Calculated properties

Ni3Pd (Fm-3m), at 5 GPa by MEAM (force field) -> average volume per atom 11.8 Å³/atom
Cd4SSe2Te (Pmm2) by PW91 -> average volume per atom 30.6 Å³/atom
CsCl-type AgLa (Pm-3m) by DFT-PBEsol -> average volume per atom 26.4 Å³/atom; vs lab value: volume = 26.58 Å³/atom (diffraction)
α-quartz GeO2 (P3221), +0.75% uniaxial strain along [1-100] by SevenNet-0 (machine-learned potential) -> average volume per atom 14.4 Å³/atom; vs lab value: unstrained GeO2 (P3121): volume = 13.54 Å³/atom (298 K, diffraction)
Mg5ZnO6 (Cmmm), at p = 12 GPa by PBEsol+D3(BJ) -> average volume per atom 8.7 Å³/atom
Ta (tantalum) (Im-3m), +2.4% [110] uniaxial strain by DFT-PBE -> average volume per atom 18.4 Å³/atom; vs lab value: unstrained Ta (Im-3m): volume = 18.06 Å³/atom (diffraction)
Ti3PtSi4 (Pm) by MACE-MPA-0 (machine-learned potential) -> average volume per atom 14.6 Å³/atom
Rb2TeF6 (Fm-3m) by PET-OMat-S (machine-learned potential) -> average volume per atom 21.2 Å³/atom
WHfSe2Te2 (P-6m2), -1% [11-20] uniaxial strain by r2SCAN+D3(BJ) -> average volume per atom 24.7 Å³/atom
antifluorite Mg2Sn (Fm-3m), at 4.5 GPa by PBE+D3(BJ) -> average volume per atom 23.2 Å³/atom; vs lab value: Mg2Sn (Fm-3m) at ambient pressure: volume = 25.80 Å³/atom (diffraction)
Si3NbC4 (Cmmm) by DFT-PBE -> average volume per atom 9.3 Å³/atom
SbGaAl2N4 (P-42m) by DFT-PBEsol -> average volume per atom 12.5 Å³/atom
HgBiS2 (P3m1) by rev-vdW-DF2 -> average volume per atom 31.3 Å³/atom
cubic CaVO3 (Pm-3m), at 9 GPa by CHGNet 0.3.0 (machine-learned potential) -> average volume per atom 10.9 Å³/atom
TiSn3S8 (P-3m1) by PBE+D3(BJ) -> average volume per atom 21.5 Å³/atom
Ta2VC3 (Immm), -1.2% biaxial strain in the (100) plane by DFT-PBEsol -> average volume per atom 10.2 Å³/atom
HfNbC2 (P4/mmm), under biaxial strain of +1.5% in the (001) plane by DFT-PBEsol -> average volume per atom 11.9 Å³/atom
CsLiClBr (R3m), at p = 1.5 GPa by WC -> average volume per atom 27.2 Å³/atom
TiSnS2Se2 (P3m1) by rev-vdW-DF2 -> average volume per atom 22.6 Å³/atom
Rb2MnTe2 (Ibam), under biaxial strain of -0.75% in the (001) plane by DFT-PBEsol -> average volume per atom 37.9 Å³/atom; vs lab value: unstrained Rb2MnTe2 (Ibam): volume = 39.08 Å³/atom (diffraction)
Rb (Im-3m) by DFT-PBEsol -> average volume per atom 86.2 Å³/atom; vs lab value: volume = 88.23 Å³/atom (77 K, diffraction)
Ta6GaPb (Pm-3) by DFT-PBE -> average volume per atom 18.5 Å³/atom
BaTiO3 (BTO) (C222_1), under biaxial strain of +0.8% in the (001) plane by DFT-PBEsol -> average volume per atom 13.2 Å³/atom; vs lab value: unstrained BaTiO3 (R3m): volume = 12.84 Å³/atom (diffraction)
Li2HfWO6 (C2), -0.8% [001] uniaxial strain by CHGNet 0.3.0 (machine-learned potential) -> average volume per atom 12.7 Å³/atom
K2CaZrO4 (F-43m) by DFT-PBE -> average volume per atom 26.9 Å³/atom
rock-salt titanium nitride (Fm-3m) by RPBE -> average volume per atom 9.8 Å³/atom; vs lab value: volume = 9.49 Å³/atom (diffraction)
NiPt (P2), +0.8% [001] uniaxial strain by MEAM (force field) -> average volume per atom 13.1 Å³/atom
PbF4 (lead tetrafluoride) (I4/mmm) by PBE+D3(BJ) -> average volume per atom 15.4 Å³/atom; vs lab value: volume = 14.48 Å³/atom (diffraction)
LaYRh6Sn4 (P6/mmm) by DFT-PBE -> average volume per atom 20.2 Å³/atom
bcc niobium by rSCAN -> average volume per atom 17.9 Å³/atom; vs lab value: volume = 18.07 Å³/atom (diffraction)
K2Si4O9 (potassium tetrasilicate) (P-1), -0.8% [100] uniaxial strain by MACE-MPA-0 (machine-learned potential) -> average volume per atom 16.7 Å³/atom; vs lab value: unstrained K2Si4O9 (P63/m): volume = 12.00 Å³/atom (diffraction)
LuLa4Sc3Si4 (C2/m), +0.5% [001] uniaxial strain by PET-OMAD-S (machine-learned potential) -> average volume per atom 24.7 Å³/atom